Simulation summary

B2 CoHf in Pm-3m, cubic / LAK (remark: not the ground state) / atomic volume: 16.7 Å^3/atom; vs measured: volume 15.84 Å³/atom (diffraction)
ordered W0.375Mo0.625 in Im-3m, cubic / vdW-DF3-opt1 / computed VBM–CBM gap: 0.00 eV
LaScCu2O4 in P-3m1, trigonal / PBEsol / bulk modulus K: 120 GPa
InAl3As2SbP in Pm / r²SCAN / Al-site bond length averaged over the 4 nearest neighbours: 2.511 Å
Ti3MoC2As2 in P3m1 / RPA@r²SCAN / formation energy from the elements: -0.80 eV atom⁻¹
MgRuAl in Pmmm, orthorhombic / PBEsol / atomic volume: 18.1 Å^3/atom
Hg3SSe2 in P3m1, trigonal, under uniaxial strain of -1.6% in the [11-20] direction / PBEsol (remark: without LO-TO splitting) / highest Γ-point phonon frequency: 267 cm^-1
Sb2S2Te in R-3m, +1.5% biaxial strain in the (0001) plane / PET-OMAD-S+D3(BJ) (machine-learned potential) / strain energy: 2.448 meV per atom / half-trace of the in-plane stress tensor (compression negative): 1.001 GPa
Hf2ScN in P63/mmc, hexagonal, under uniaxial strain of -1.2% in the [11-20] direction / PBEsol / atomic volume: 17.1 Å^3/atom
ordered Rb2NaAs0.5P0.5 in P-6m2, hexagonal / r²SCAN / crystallographic density Dx: 2.936 g/cm^3 / avg. NN distance rNN: 3.344 Å / length of lattice vector a: 5.364 Å / unit-cell parameter c: 11.21 Å / Rb-site bond length averaged over the 11 nearest neighbours: 3.634 Å
AlB2-type HfB2 / r²SCAN / (ρλ)_c: 23.22 10⁻¹⁶ Ω m²
SrPdF6 in Fm-3m, cubic, (001) in-plane biaxial strain of +1% / r²SCAN (remark: without LO-TO splitting) / highest Γ-point phonon frequency: 611 cm^-1
Mg6Al2N in Fm-3m, cubic, constrained to the Mg6Ga2N lattice / HSE06 / computed VBM–CBM gap: 0.00 eV
LaCr2Si2C in P4/mmm, tetragonal, under uniaxial strain of -1% in the [001] direction / PBEsol / computed VBM–CBM gap: 0.00 eV
YClBr2 in C2/m, monoclinic, (001) in-plane biaxial strain of +2.25% / PET-MAD-S 1.6+D3(BJ) (machine-learned potential) / atomic volume: 35.1 Å^3/atom
FeSi-type PdAl, (001) in-plane biaxial strain of +2% / r²SCAN / minimum optical phonon frequency ω_min at the Γ point (imaginary modes negative): 120.3 cm^-1
CaSiTeO6 in P-6c2, hexagonal, under uniaxial strain of +3% in the [0001] direction / HSE06+BSE / electron–hole binding energy of the lowest direct excitonic state: 1.186 eV / photon energy of the first optically allowed exciton resonance: 4.713 eV / refractive index at 589 nm including excitonic effects: 1.884
Nb2WB6 in R-3m, rhombohedral / PET-MAD-S 1.6 (machine-learned potential) / Voigt–Reuss–Hill shear modulus: 156.9 GPa / Hill-averaged Young's modulus: 379.5 GPa / max. Γ phonon freq. (computed cell): 808.1 cm^-1 / Hill-averaged Poisson ratio: 0.209 / vL (polycrystal): 6.951 km/s / aggregate shear-wave velocity VS: 4.216 km/s
Li2YScSe4 in P2/m, monoclinic / r²SCAN+D3(BJ)-ATM / εs: 19.7
CdSbBr in P21/m, monoclinic / optB88-vdW / minimum optical phonon frequency ω_min at the Γ point (imaginary modes negative): 28.43 cm^-1
LiYAuTl in F-43m, cubic / r²SCAN / crystallographic density Dx: 10.21 g/cm^3 / avg. NN distance rNN: 2.973 Å / length of lattice vector a: 6.866 Å / Tl-site bond length averaged over the 8 nearest neighbours: 2.973 Å
LiTaF6 in Fm-3m, cubic / LDA / atomic volume: 14.1 Å^3/atom
MgSnO2 in I4mm, -0.5% biaxial strain in the (100) plane / HSE06+D3 / minimum optical phonon frequency ω_min at the Γ point (imaginary modes negative): 221.8 cm^-1
As2Se3 in P-3m1, trigonal, (0001) in-plane biaxial strain of +2.4% / optB86b-vdW / strain energy: 9.193 meV per atom / half-trace of the in-plane stress tensor (compression negative): 2.559 GPa
Pd4S in P-421c, tetragonal, under uniaxial strain of -1% in the [110] direction / PBEsol (remark: without LO-TO splitting) / highest Γ-point phonon frequency: 340 cm^-1
CdBeSSe in Pmn21, orthorhombic, (001) in-plane biaxial strain of +0.8% / r²SCAN / atomic volume: 21.1 Å^3/atom
In2Al3As3P2 in R3m / LDA (remark: doubtful: it includes the strain energy of another functional's geometry) / formation energy from the elements: -0.37 eV atom⁻¹
SrCa2As2 in P-3m1, trigonal / r²SCAN / effective mass of electrons: 0.71 mₑ
Cd3S2Se in C2, monoclinic / HSE06+D3(BJ) / computed VBM–CBM gap: 1.35 eV
MgInBr2Cl in P4/mmm, tetragonal / PBEsol / elastic stiffness c13: 19.43 GPa / elastic stiffness c33: 71.24 GPa / elastic stiffness c44: 16.19 GPa / Hill-averaged Poisson ratio: 0.274 / vL (polycrystal): 3.711 km/s / aggregate shear-wave velocity VS: 2.070 km/s
Sc3Al3P2O6 in C2/m / EV93 / effective mass of electrons: 1.96 mₑ
Zr3Au2Cd in P4/mmm, tetragonal / PBEsol (remark: without LO-TO splitting) / highest Γ-point phonon frequency: 177 cm^-1